Computed values

| Formula | Space group | System | Theory | Result | experiment |
|---|---|---|---|---|---|
| ordered Ga0.5Al0.5BN2 | Amm2, #38 | (001) plane strained biaxially by -0.8% | GGA-PBEsol | E_strained − E_unstrained 1.690 meV/atom; mean in-plane stress σ∥ (positive = tensile) -3.950 GPa | - |
| BeSe2Zn | P-4m2, #115 | - | HSE | theoretical minimum direct band gap 3.531 eV | - |
| Al2O4Sr | Fd-3m, #227 | - | GGA-PBEsol | mean atomic volume 11.6 A^3/atom | Al2O4Sr (P21): volume = 13.71 Å³/atom (diffraction) |
| Ta2VSi2C5 | P3m1 | - | PET-MAD-S 1.6 (machine-learned potential) | formation enthalpy -0.13 eV per atom | - |